DFT results

gallium aluminum arsenide (Ga2AlAs3) in Cm | MACE-MPA-0 (machine-learned potential) | average volume per atom: 23.7 Å3/atom
lithium iron cobalt oxide (Li4Fe3CoO8) in R-3m, -0.5% uniaxial strain along [0001] | PET-OMat-S (machine-learned potential) | average volume per atom: 9.1 Å3/atom
YbMn2SbBi in P3m1, +0.8% uniaxial strain along [0001] | MACE-MPA-0 (machine-learned potential) | average volume per atom: 26.4 Å3/atom
Zn3GeO4 in Cm, at 2 GPa | PET-OMat-S (machine-learned potential) | average volume per atom: 13.1 Å3/atom
Cd3SSeTe in P3m1, +1.5% biaxial strain in the (0001) plane | SCAN | average volume per atom: 29.9 Å3/atom
lanthanum tantalum oxide (LaTaO4) in P2/c | PBEsol | average volume per atom: 13.5 Å3/atom [expt.: LaTaO4 (Cmc21): volume 13.72 Å³/atom (diffraction)]
intermetallic LaIrIn5 in P4/mmm, +1.6% biaxial strain in the (001) plane | PET-MAD-S 1.6 (machine-learned potential) | average volume per atom: 24.5 Å3/atom
hafnium titanium nitride (Hf4Ti3N7) in C2/m, +2% uniaxial strain along [010] | PET-OMAD-S (machine-learned potential) | average volume per atom: 10.7 Å3/atom